Simulation summary

A neutral H interstitial in Na3POS3 (sodium trithiophosphate) (No. 36) (32-atom cell) was studied in GW (G0W0@r2SCAN) (remark: doubtful), where its theoretical maximum gap around the Fermi energy equals 2.284 eV. ordered AmAs0.75P0.25 (No. 221) was studied in PBEsol, where its electronic density of states near the Fermi level (within about 0.4 eV) equals 2.214 states/eV per atom, its spin polarization near the Fermi level equals 94.28 %, its modulus of rigidity (Hill average) equals 46.05 GPa, its Hill-averaged Young's modulus equals 115.1 GPa, its highest spin moment of any atom equals 5.826 μB and its energy relative to the composition-weighted average of AmP and AmAs in their Fm-3m forms equals 9.532 meV/atom. Within LDA, ordered Zr0.75Ti0.25MoGe (No. 6) is found to have an electronic density of states near the Fermi level (within about 0.4 eV) of 0.522 states/eV per atom. Within SOGGA, Sn substituting for Nb in rhombohedral KNbO3 (R3m) (1 in 7) is found to have a total spin moment m_s of the cell of 0.993 μB and a highest spin moment of any atom of 0.070 μB. Fe5Si (P4/mmm) was studied in HSEsol, where its theoretical band gap equals 0.00 eV. Within vdW-DF3-opt1, C-site As (site 2 of 3) in GeSi5C5Sn (No. 143) (1 in 30) is found to have a theoretical maximum gap around the Fermi energy of 1.534 eV and a theoretical occupied-unoccupied gap of 0.000 eV. Zr-site Hf (4-fold site) in Zr3Ge2 (No. 127) (1 in 18) was studied in PBEsol, where its electronic density of states near the Fermi level (within about 0.4 eV) equals 0.699 states/eV per atom. B2 nickel monoaluminide was studied in r2SCAN, where its lattice parameter a equals 2.863 Å. As measured, it has a = 2.882 Å (B2). A (101) surface slab of Ca5Ag4Zn (about 7 Å thick ({510} on the underlying cubic axes), with Au for the outermost Ag) was studied in HSE06, where its theoretical band gap equals 0.00 eV. Within r2SCAN-L, a neutral Au antisite on the Sn site (next to 2 Sn) in Sr3AuSn3 (No. 2) (28-atom cell) is found to have an electronic density of states near the Fermi level (within about 0.4 eV) of 0.410 states/eV per atom. A neutral Zn vacancy in LaCu2Zn2 (I4/mmm) (25-atom cell, from the pure elements) was studied in r2SCAN, where its formation enthalpy equals 1.07 eV. WRuPdSi3 (No. 25) was studied in PBEsol, where its electronic density of states near the Fermi level (within about 0.4 eV) equals 0.248 states/eV per atom. Sn-site Bi in LaPt3Sn (No. 3) (1 in 6) was studied in vdW-DF-cx (remark: doubtful: it includes the strain energy of another functional's geometry), where its substitutional energy equals 0.97 eV. Within HSE06, Sn-site Tl in Cs2SrSn2S4 (No. 12) (1 in 6) (remark: doubtful: it includes the strain energy of another functional's geometry) is found to have a substitutional energy of 0.51 eV. an YZn2Ga2(100) slab (No. 129) (4.1 Å film) was studied in r2SCAN (remark: doubtful), where its electronic density of states near the Fermi level (within about 0.2 eV) equals 0.390 states/eV per atom. Within PBEsol, Zr substituting for Sr in SrY2Al9 (R-3m) (1 in 4) is found to have a substitutional energy of 0.75 eV. Within PBEsol, Ce4TeSe3Cl4 (No. 107) is found to have a net magnetic moment μ of 0.32 μ_B/atom. Ni-site Cd in Ni2SiO4 (dinickel orthosilicate) (No. 227) (1 in 8) was studied in r2SCAN (remark: doubtful), where its substitutional energy equals 0.67 eV. The (010) surface of Ag2GeTe3 (Cmc21) (7.6 Å film) was studied in PBEsol, where its EA equals 4.41 eV. Within HSE06, SrCa2Te3 (No. 71) is found to have a formation energy of -1.87 eV/atom. Within HSE06, a MnMoP2(11-20) slab (No. 194) (4.8 Å film) (remark: doubtful: it includes the strain energy of another functional's geometry) is found to have a γ_surf of 1.89 J/m^2. Within r2SCAN+rVV10, a freestanding sheet of gamma-palladous chloride (No. 14) (2 layers) is found to have an electron effective mass of 0.75 m_e. Within PBEsol, the (001) surface of MnAsSe (P21/c) (10.7 Å film) is found to have an electronic density of states near the Fermi level (within about 0.2 eV) of 0.498 states/eV per atom, a spin polarization near the Fermi level of -35.94 % and a highest spin moment of any atom of 2.434 μB. Within r2SCAN, a neutral H interstitial in LaIrCu (No. 12) (36-atom cell, from the pure elements) is found to have a formation enthalpy of 0.12 eV. Ga-site Hf in Ga2Te5 (digallium pentatelluride) (No. 87) (1 in 8) was studied in HSE06, where its theoretical maximum gap around the Fermi energy equals 1.481 eV and its theoretical occupied-unoccupied gap equals 0.000 eV. When Ga2Te5 (I4/m) is measured, the smallest direct gap is 1.36 eV (film, optical absorption corrected for scattering). a SrSbO2Cl(110) slab (No. 11) (10.5 Å film) was studied in HISS, where its valence band maximum below the vacuum level equals 7.05 eV. Within HSE06, In4Ga2As3Sb3 (No. 1) is found to have a theoretical occupied-unoccupied gap of 0.055 eV. Within PBEsol, a neutral vacancy on the Th sublattice in ThPtIn (No. 189) (27-atom cell, from the pure elements) is found to have a formation enthalpy of 3.32 eV. Cd4Hg3Te7 (No. 5) was studied in HSE06, where its lattice parameter a equals 6.566 Å, its b-axis lattice constant equals 45.90 Å and its c lattice constant equals 4.643 Å. ordered CuSi0.5Ge0.5O3 (No. 25) was studied in rev-vdW-DF2, where its electronic density of states near the Fermi level (within about 0.4 eV) equals 0.398 states/eV per atom. Rb2Sr4Bi2O9F (No. 1) (close pair) was studied in TPSSh (remark: doubtful: it includes the strain energy of another functional's geometry), where its pair association energy (negative favors association) equals -2.142 eV. Within r2SCAN, a Pt2AuZn3(110) slab (No. 123) (8.0 Å film) is found to have a workfunction of 4.80 eV.